## rhombohedral PbCdS2 in #166
PBE0@PBE results
computed band gap: 1.9 eV

## zinc-blende SiGe in #216, (110) slab, 11.8 Å slab, dangling bonds saturated with H
WC results
computed band gap: 0.9 eV
expt.: Si0.5Ge0.5 (alloy, amorphous): optical gap = 1.45 eV (film, hydrogenated a-Si,Ge:H, about 50 at.% Ge, glow discharge, Tauc plot)

## monoclinic HfTiS4 in #10
DFT-HSE06 results
computed band gap: 0.8 eV

## trigonal yttrium oxysulfide, (11-20) slab, 7.5 Å thin film
HSE06@PBE results
computed band gap: 3.8 eV
expt.: bulk Y2O2S (P-3m1): band gap = 4.7 eV

## Zr3PtSe8, sheet
HSE06@PBE results
computed band gap: 1.0 eV

## α-quartz silica, (0001) slab, 7.4 Å thin film
HSE06@PBE results
computed band gap: 5.3 eV
expt.: bulk SiO2 (quartz, P3121): band gap = 9.0 eV (approximate)

## double perovskite barium zinc tungstate
WC results
computed band gap: 3.0 eV

## MgZn3O4 in Cm, (010) surface, 6.5 Å film
HSE06@PBE results
computed band gap: 3.6 eV
expt.: MgZn3O4 (alloy, P63mc): band gap = 3.83 eV (film, optical absorption)

## hexagonal CoCu in #187, (11-20) slab, 8.7 Å thin film
DFT-PBE results
computed band gap: 0.0 eV

## Al2TeS, two-dimensional crystal
WC results
computed band gap: 1.0 eV

## Al3B2P5 in Imm2, (100) surface, 7.2 Å film
HSE06@PBE results
computed band gap: 1.7 eV

## orthorhombic PtPdSi2 in #26
vdW-DF results
computed band gap: 0.0 eV

## tetragonal Hf4ZnSi in #97
DFT-PBE results
computed band gap: 0.0 eV

## orthorhombic germanium monosulfide, two-dimensional crystal, thickness 1 layer
HSE06@PBE results
computed band gap: 2.4 eV
expt.: GeS (Pnma): band gap = 1.6 eV (nanostructure, 60 layers, absorption edge)

## ε-iron monosilicide
DFT-HSE06 results
computed band gap: 1.5 eV
expt.: band gap = 0.06 eV (ε, B20)

## TiSnSe2S2, two-dimensional crystal
DFT-PBEsol results
computed band gap: 0.0 eV

## orthorhombic antimony telluride (Sb2Te3) in #62
PBE0@PBE results
computed band gap: 1.3 eV
expt.: Sb2Te3 (phase not stated): band gap = 0.3 eV (approximate value, p-type)

## Mg3ZnS4 in P-43m
DFT (LDA) results
computed band gap: 2.7 eV

## Cd5SSe2Te2 in Cm
DFT-PBE results
computed band gap: 0.4 eV

## Mg4HgSSe4 in Cm
DFT-r2SCAN results
computed band gap: 1.3 eV

## rhombohedral potassium bismuthate (KBiO3) in #167
vdW-DF results
remark: doubtful: the gap is so narrow that the bands may be crossed or inverted
computed band gap: 0.1 eV
expt.: KBiO3 (phase not stated): band gap = 2.04 eV

## Sn2GeSi in R3m, (11-20) surface, 4.3 Å film, hydrogen-capped
HSEsol results
computed band gap: 2.4 eV

## hexagonal Hf6AgBi2 in #189
DFT-PBE results
computed band gap: 0.0 eV

## orthorhombic Cd2HgSTe2 in #44, (010) slab, 4.5 Å thin film
DFT-r2SCAN results
computed band gap: 1.4 eV